First-principles data

When ZrCu2Ge (space group P63/mmc) is calculated with WC, the density of states within about 0.2 eV of the Fermi level is 0.171 states/eV per atom.

When orthorhombic HfV2C (space group No. 65) is calculated with LDA, the volume is 12.9 Å³/atom.

We ran PBEsol on monoclinic ordered Mg0.25Hg0.75S0.5Te0.5 (space group No. 6) (remark: without LO-TO splitting) and found that its top optical phonon is 342 cm-1.

When monoclinic GaAlNP (space group No. 9) is calculated with LDA (remark: doubtful), the mean electron mass is 0.33 m_e.

When rhombohedral SrNiZn2 (space group No. 160) is calculated with PET-OMat-S (machine-learned potential), the bulk modulus is 47 GPa.

When trigonal KAsS2 (space group No. 164) is calculated with PET-OMat-S+D3(BJ) (machine-learned potential), the elastic constant C44 is 29.73 GPa, the Poisson's ratio (Hill average) is 0.258, the longitudinal speed of sound in a polycrystal is 5.196 km/s, the transverse speed of sound in a polycrystal is 2.966 km/s and the elastic Debye temperature is 346.7 K.

When Mn2FeHf3Sb6 (space group P-31m) is calculated with WC, the density of states within about 0.4 eV of the Fermi level is 0.724 states/eV per atom, the spin polarisation near the Fermi level is -17.68 % and the largest spin moment on one atom is 3.590 μB.

We ran MACE-MPA-0+D3(BJ) (machine-learned potential) on cubic Cs2NaIrO6 (space group No. 225) and found that its longitudinal speed of sound in a polycrystal is 3.014 km/s, its transverse speed of sound in a polycrystal is 1.251 km/s and its elastic Debye temperature is 164.6 K.

When tetragonal VAu3 (space group No. 129) is calculated with r²SCAN, the computed band gap is 0.00 eV.

We ran SCAN+rVV10 on tetragonal CaPtSiGe2 (space group No. 107) and found that its density of states within about 0.2 eV of the Fermi level is 0.297 states/eV per atom.

We ran PBEsol on tetragonal titanium arsenide (space group No. 129) and found that its density of states within about 0.2 eV of the Fermi level is 0.665 states/eV per atom, its mean Fermi velocity is 3.837 10⁵ m/s, its Drude plasma energy (mean over directions) is 4.255 eV, its Drude plasma energy (in the basal plane) is 4.896 eV, its Drude plasma energy (along c) is 2.526 eV and its resistivity times mean free path, ρλ (mean over directions) is 12.54 10⁻¹⁶ Ω m².

We ran HSE12 on MgAgSe2O6 (space group C2/m) (+2.4% uniaxial strain along [100], other dimensions held) and found that its computed band gap is 0.00 eV.

When tetragonal TiMoRu3Ni3 (space group No. 99) is calculated with mBEEF, the volume is 12.7 Å³/atom.

We ran PBEsol on rhombohedral GaAl2BAs4 (space group No. 160) and found that its lowest optical phonon at the zone centre (negative if imaginary) is 55.61 cm⁻¹.

We ran SCAN on RuPtCuAl (space group Pmmm) (remark: doubtful: it includes the strain energy of another functional's geometry) and found that its energy of formation is -0.51 eV/atom.

When monoclinic AgInGeTe2S2 (space group No. 5) is calculated with PET-OMat-S (machine-learned potential), the volume is 30.1 Å³/atom.

When hexagonal YHBrI (space group No. 186) (at 2 GPa) is calculated with r2SCAN+D3(BJ), the volume is 22.9 Å³/atom.

When Ca2Y2AgAuTe6 (space group Amm2) (-2% biaxial strain in the (001) plane) is calculated with PET-OMat-S+D3(BJ) (machine-learned potential), the volume is 27.3 Å³/atom.

We ran PBEsol on monoclinic ordered In0.75Al0.25As0.5Sb0.25P0.25 (space group No. 8) and found that its energy of formation is -0.19 eV/atom.

We ran LDA on rhombohedral CaAl2B2O7 (space group No. 155) (at 4 GPa) and found that its computed smallest direct gap is 4.775 eV.

We ran PBEsol on D022 TaPd3 and found that its energy of formation is -0.52 eV/atom. In experiments on it, the formation enthalpy is -144.4 kJ/mol (direct synthesis calorimetry at 1473 K).

When trigonal In2GaP2As (space group No. 156) is calculated with TM (remark: doubtful: it includes the strain energy of another functional's geometry), the energy of formation is -0.18 eV/atom.

We ran PBEsol on tetragonal FeNiAl2 (space group No. 123) (on the lattice of FePdAl2) and found that its density of states within about 0.2 eV of the Fermi level is 0.608 states/eV per atom and its mean Fermi velocity is 2.894 10⁵ m/s.

We ran HSE06+D3 on hexagonal close-packed argon (at 4 GPa) and found that its computed band gap is 10.87 eV. Experiment gives Ar (Fm-3m) at ambient pressure a band gap of 14.16 eV (limit of the j=3/2 exciton series).

When rhombohedral Y3AlN4 (space group No. 160) (on the lattice of In3AlN4) is calculated with r²SCAN, the lowest optical phonon at the zone centre (negative if imaginary) is -43.19 cm⁻¹.

We ran LAK on tetragonal ordered Hf0.5Zr0.5RuSb (space group No. 115) (+2.4% uniaxial strain along [110], other dimensions held) and found that its density of states within about 0.2 eV of the Fermi level is 1.302 states/eV per atom, its energy relative to the unstrained cell is 7.725 meV/atom and its uniaxial stress, positive in tension is 4.711 GPa.

We ran r2SCAN+rVV10 on tetragonal Ta4CoSi (space group No. 97) (+1.6% uniaxial strain along [110]) and found that its volume is 15.7 Å³/atom.

We ran SOGGA on tetragonal Ba2NiAgN (space group No. 123) and found that its energy of formation is -0.38 eV/atom.

When monoclinic RbKAuP (space group No. 11) is calculated with HSE06, the computed band gap is 1.48 eV.

When tetragonal aluminum monoxycarbide (space group No. 115) (+1.5% biaxial strain in the (001) plane) is calculated with r²SCAN, the volume is 11.2 Å³/atom.

When VGeO4 (space group I-4) is calculated with HSE06, the volume is 18.4 Å³/atom.

We ran r²SCAN on tetragonal ordered HgSe0.125Te0.875 (space group No. 115) and found that its lowest optical phonon at the zone centre (negative if imaginary) is 12.35 cm⁻¹.